Calculations on a (0001) film of Mg2Sc3Pd4 (about 9 Å thick (on the ordered crystal's own axes), with Y for the outermost Sc) with HSEsol yield a density of states within about 0.2 eV of the Fermi level of 0.566 states/eV per atom.

Calculations on the (100) surface of HfZrNb2Si2 [I4mm] (3.8 Å film) with vdW-DF3-opt1 yield a density of states within about 0.2 eV of the Fermi level of 1.391 states/eV per atom.

Calculations on a neutral barium monovacancy in BaSrBiF$_2$ [I4mm, #107] (supercell size: 25 atoms) with PBEsol yield a density of states within about 0.4 eV of the Fermi level of 0.206 states/eV per atom.

With HSE06, we obtain for a neutral native potassium interstitial in KCdSbCl$_6$ [P312, #149] (supercell size: 27 atoms) a largest shift of a host atom of 0.484 Å.

Calculations on a neutral mercury monovacancy (site 3 of 3) in Hg$_3$Zn$_2$SeTe$_4$ [Imm2, #44] (30-atom host supercell, chemical potentials taken from the elemental phases) with r²SCAN+D3(BJ) yield a formation energy of 1.62 eV.

In the lab, Hg2TeBr3 (P21/c) shows a band gap of 2.03 eV (optical absorption edge). Calculations on Hg2TeBr3 [P21/c] with rVV10 yield a theoretical widest gap near the Fermi level of 1.515 eV and a theoretical gap between filled and empty levels of 1.515 eV.

With HSE06, we obtain for titanium incorporated on the scandium sublattice (5-fold site) in Sc$_3$AlO$_6$ [C2/m, #12] (1 out of 12) a substitution energy of 1.63 eV.

With HSE06, we obtain for Ba$_2$MnSi$_3$ [Fmmm, #69] a formation energy of -0.37 eV per atom.

Calculations on a neutral lead monovacancy (site 4 of 4) in Pb$_7$Se$_6$Te [P$\bar{1}$, #2] (28-atom host supercell, chemical potentials taken from the elemental phases) with AM05 (remark: doubtful: it includes the strain energy of another functional's geometry) yield a formation energy of 2.18 eV.

With HSE06, we obtain for Cd$_2$ZnS$_2$Te(010) [Cm, #8] (thickness t = 6.2 Å) a mean distance to the nearest neighbour of 2.431 Å, a distance between the film's outermost nuclei of 4.905 Å and a shortest distance between two atoms of 2.269 Å.

Calculations on VCoSi(11$\bar{2}$0) [P6$_3$mc, #186] (thickness t = 7.7 Å) with PBEsol yield a work function of 4.88 eV.

With HSE06, we obtain for Al$_5$P$_4$Sb [Imm2, #44] a theoretical band gap of 1.13 eV.

Calculations on yttrium fluoroselenide [P6$_3$/mmc, #194] with BLYP yield a theoretical widest gap near the Fermi level of 1.902 eV and a theoretical gap between filled and empty levels of 1.902 eV.

Calculations on AuAg5 [P4/mmm] with HSE06 yield a density of states within about 0.2 eV of the Fermi level of 0.244 states/eV per atom.

Calculations on FeCoPt(11$\bar{2}$0) [P$\bar{6}$m2, #187] (thickness t = 4.1 Å) with SevenNet-l3i5 (machine-learned potential) yield a surface energy of 1.87 J/m².

Calculations on a neutral Sc vacancy (11-fold site) in Sc4RhNi2 [R-3m] (28-atom cell) with r2SCAN yield a mean outward shift of the defect site's first shell of neighbours of -0.083 Å and a largest shift of a host atom of 0.369 Å.

Calculations on Ni substituting for Co (3-fold site) in Mn2Co21B6 [Fm-3m] (1 in 21) with r2SCAN yield a substitution energy of -0.31 eV.

With PBEsol, we obtain for germanium incorporated on the aluminum sublattice in AuAl [P$\bar{6}$m2, #187] (1 out of 12) a density of states within about 0.4 eV of the Fermi level of 0.285 states/eV per atom.

With vdW-DF3-opt2, we obtain for a neutral palladium monovacancy (next to 2 In, 8 Pd and 2 W) in WPd$_6$In [P4/mmm, #123] (supercell size: 32 atoms) a density of states within about 0.4 eV of the Fermi level of 0.673 states/eV per atom.

With r2SCAN, we obtain for a neutral lanthanum monovacancy (17-fold site) in La$_5$Si$_3$O [Fmmm, #69] (36-atom host supercell, chemical potentials taken from the elemental phases) a formation energy of 1.97 eV.

Calculations on Pt$_8$PdAl$_2$(001) [C2/m, #12] (thickness t = 17.8 Å) with r2SCAN yield a density of states within about 0.2 eV of the Fermi level of 0.742 states/eV per atom.

With r2SCAN, we obtain for gallium incorporated on the silicon sublattice in Ti$_{10}$Ge$_3$Si$_3$ [P$\bar{6}$2m, #189] (1 out of 6) a lattice constant a of 7.504 Å, a lattice constant c of 5.171 Å, a mean distance from the doped site to its 11 nearest neighbours of 2.762 Å and a change in volume per atom of 0.536 %.

With TASK, we obtain for CsRbHCl [R3m, #160] an electron effective mass of 0.61 electron masses.

Calculations on tantalum incorporated on the niobium sublattice in NbPtSi [Pnma, #62] (1 out of 8) with PBEsol yield a substitution energy of 0.29 eV.

With r2SCAN, we obtain for La4PdAg3 [P4/mmm] a density of states within about 0.2 eV of the Fermi level of 0.957 states/eV per atom.

Calculations on Rb$_3$O$_4$F(110) [I4/mmm, #139] (thickness t = 11.4 Å) with HSE12s (remark: doubtful: it includes the strain energy of another functional's geometry) yield a surface energy of -0.16 J/m².

With r2SCAN, we obtain for SrAu$_2$SiSe$_4$ [I222, #23] a volume of 26.9 Å³ per atom.

Measurements on Ba2MnS3 (Pnma) find an ordered moment of 3.38 μB (orthorhombic Pnma, single crystal, for Mn, 4 K, single-crystal neutron diffraction). With WC, we obtain for Ba$_2$MnS$_3$ [Pnma, #62] (remark: not the ground state) a largest spin moment on one atom of 4.444 μB.

Calculations on AlGaSe$_2$ [Cm, #8] with r²SCAN+D3(BJ) yield a hole mass (harmonic mean over directions) of 0.404 m_e, a shear modulus (Hill average) of 18.75 GPa, a Young's modulus (Hill average) of 46.74 GPa, an energy of mixing from GaSe and AlSe in the R-3m structure of -20.65 meV/atom and a Poisson's ratio (Hill average) of 0.247.

Calculations on magnesium incorporated on the hafnium sublattice in HfNi$_2$Si$_2$ [I4/mmm, #139] (1 out of 5) with r2SCAN yield a density of states within about 0.4 eV of the Fermi level of 0.519 states/eV per atom.

With MACE-MPA-0 (machine-learned potential), we obtain for a neutral germanium monovacancy in ZrCuGaGe [P4/nmm, #129] (32-atom host supercell, chemical potentials taken from the elemental phases) a formation energy of 2.41 eV.

Calculations on nickel incorporated on the zinc sublattice in ZrTiZn$_4$ [F$\bar{4}$3m, #216] (1 out of 16) with SOGGA11 (remark: doubtful) yield a net spin moment of the cell of 7.946 μB.